Simulation summary

VNb3Ta2 (space group R-3m, #166) was studied in r2SCAN meta-GGA, where its atomic volume equals 17.6 Å³ per atom.

AlAgS2 (space group P3m1, #156) (biaxial ε∥ = +0.5%, (10-10) plane) was studied in r2SCAN meta-GGA, where its atomic volume equals 18.5 Å³ per atom. In the lab, unstrained AlAgS2 (P3m1) shows a volume of 18.14 Å³/atom (diffraction).